We ran DFT (LDA) on 3C-SiC and found that its mean atomic volume is 10.1 Å^3/atom. As measured, it has a volume of 10.35 Å³/atom (diffraction).

When Co$_2$PAs (No. 31) is calculated with SevenNet-l3i5 (machine-learned potential), the compression modulus is 159 GPa.

When Al$_4$As$_3$P (No. 215) is calculated with PET-OMAD-S+D3(BJ) (machine-learned potential), the polycrystalline longitudinal sound velocity is 6.021 km/s, the transverse sound velocity v$_t$ of the polycrystalline aggregate is 3.259 km/s and the Debye temperature from elastic constants is 388.6 K.

When Pd4SnPbGe2 (Cc) is calculated with PET-OMAD-S (machine-learned potential), the G$_{VRH}$ is 37.46 GPa, the Hill Young's modulus E$_H$ is 101.5 GPa, the Γ-point frequency of the computational cell's topmost phonon branch is 232.6 1/cm, the mixing energy relative to Pd$_2$SnGe and Pd$_2$PbGe in the Pmn21 structure is 0.705 meV atom⁻¹, the ν$_{VRH}$ is 0.354 and the polycrystalline longitudinal sound velocity is 3.979 km/s.

When β-Ge$_3$N$_4$(0001) (7.8 Å film) is calculated with DFT-PBEsol, the E$_{vac}$ − E$_{VBM}$ is 6.00 eV.

We ran DFT (LDA) on NbTaC$_2$(11$\bar{2}$0) (No. 187) (5.5 Å film) (remark: doubtful: it includes the strain energy of another functional's geometry) and found that its surface energy per unit area is 2.49 J/m2.

We ran DFT-PBE on NaCl-type GdSb(001) (15.3 Å film) and found that its workfunction is 4.05 eV.

We ran SevenNet-l3i5 (machine-learned potential) on Ga4AlAs2P2Sb (Cm) and found that its polycrystalline longitudinal sound velocity is 4.880 km/s, its transverse sound velocity v$_t$ of the polycrystalline aggregate is 2.699 km/s and its Debye temperature from elastic constants is 312.4 K.

We ran AM05 on Sc$_6$GaY$_3$N$_{10}$ (No. 6) (remark: doubtful: the gap is so narrow that the bands may be inverted) and found that its direction-averaged hole mass m$_h$ (harmonic mean) is 0.365 m_e.

When I substituting for Se (site 1 of 2) in Zn3S2Se (P3m1) (1 in 8) is calculated with DFT (LDA) (remark: doubtful: it includes the strain energy of another functional's geometry), the substitutional energy is 1.99 eV.

When Ge$_\text{Ti}^{0}$ (site 1 of 2) in GeTi$_2$VO$_8$ (No. 35) (24-atom cell) is calculated with HSE03 (remark: doubtful), the theoretical widest DOS gap near the Fermi level E$_F$ is 2.529 eV.

We ran DFT-PBE on Li4C2S5O (P1) and found that its mean atomic volume is 19.1 Å^3/atom.

We ran DFT-r2SCAN on Sc$_\text{Hf}$ in AgHf$_2$ (No. 139) (25% Sc) and found that its density of states within about 0.4 eV of the Fermi energy is 0.606 states/eV per atom.

We ran LDA (VWN) on L11 CuNi (No. 166) (remark: doubtful) and found that its density of states within about 0.2 eV of the Fermi energy is 0.829 states/eV per atom and its maximum site-projected spin moment is 0.000 μB.

When SrCuSb (P63/mmc) is calculated with WC (remark: doubtful), the density of states within about 0.2 eV of the Fermi energy is 0.051 states/eV per atom.

We ran DFT-PBE on Pb$_4$S$_3$Se (No. 65) (under +1.5% of biaxial strain in the (001) plane ({110} on the underlying cubic axes)) and found that its a-axis length is 8.703 Å, its cell length b is 12.31 Å and its c-axis lattice parameter is 4.240 Å.

When TiZrSr$_2$O$_6$(100) (No. 87) (5.7 Å film) is calculated with DFT-PBE, the average nearest-neighbor distance is 2.027 Å, the extent of the slab's atomic coordinates along the surface normal is 4.833 Å and the shortest interatomic contact is 1.779 Å.

We ran PET-OMat-S+D3(BJ) (machine-learned potential) on a 2D sheet of CdI2-type HfS$_2$ (1 layer) and found that its cleavage energy E$_{cl}$ is 0.40 J/m2.

When PtBaSb(11$\bar{2}$0) (No. 187) (4.6 Å film) is calculated with DFT-r2SCAN, the workfunction is 3.59 eV.

When Al$_2$BiTiO$_6$ (No. 146) is calculated with DFT-PBE, the theoretical bandgap energy is 0.00 eV.

We ran DFT-PBEsol on HfLi$_2$F$_6$(10$\bar{1}$0) (No. 162) (17.2 Å film) and found that its EA is 1.21 eV.

When Ti$_\text{Ir}^{0}$ in IrTiO$_4$ (No. 119) (30-atom cell) is calculated with DFT-PBE, the average outward displacement of the defect's nearest neighbors is -0.028 Å and the largest host-atom relaxation distance is 0.078 Å.

We ran DFT-PBEsol on In$_\text{Sn}$ in SnSi$_5$C$_6$ (No. 156) (1 in 4) (remark: doubtful) and found that its substitutional energy is 0.66 eV.

We ran MACE-MPA-0 (machine-learned potential) on Ba2TiNbO6 (P4/mmm) and found that its elastic stiffness c44 is 84.78 GPa, its Γ-point frequency of the computational cell's topmost phonon branch is 531.0 1/cm, its ν$_{VRH}$ is 0.267, its polycrystalline longitudinal sound velocity is 6.620 km/s, its transverse sound velocity v$_t$ of the polycrystalline aggregate is 3.731 km/s and its Debye temperature from elastic constants is 515.5 K.

We ran DFT-PBEsol on Fe$_2$AsI (No. 187) and found that its lowest zone-centre optic mode frequency (negative when imaginary) is 90.05 1/cm.

When Va$_\text{Mo}^{0}$ (next to 4 S and 2 Se) in a sheet of Mo$_2$WS$_2$Se$_4$ (27-atom cell) is calculated with DFT-PBE, the workfunction is 5.14 eV.

When CuAl(001) (No. 59) (20.7 Å film) is calculated with PET-OMat-S (machine-learned potential), the surface energy per unit area is 1.29 J/m2.

When anti-NiAs-type NbN is calculated with rev-vdW-DF2, the density of states within about 0.2 eV of the Fermi energy is 0.198 states/eV per atom and the mean magnitude of the group velocity on the Fermi surface is 4.693 10⁵ m/s.

We ran DFT (LDA) on the (010) surface of TiSiO4 (Cmmm) (6.2 Å film) and found that its EA is 6.63 eV.

When MgCdZn2SeTe3 (Pm) is calculated with DFT-PBE, the mean atomic volume is 30.7 Å^3/atom.

When SnAl$_2$SiO$_7$ (No. 8) is calculated with DFT-r2SCAN, the mean atomic volume is 11.1 Å^3/atom.

We ran TPSS on InLiO$_2$(110) (No. 141) (7.7 Å film) (remark: doubtful: it includes the strain energy of another functional's geometry) and found that its surface energy per unit area is 1.49 J/m2.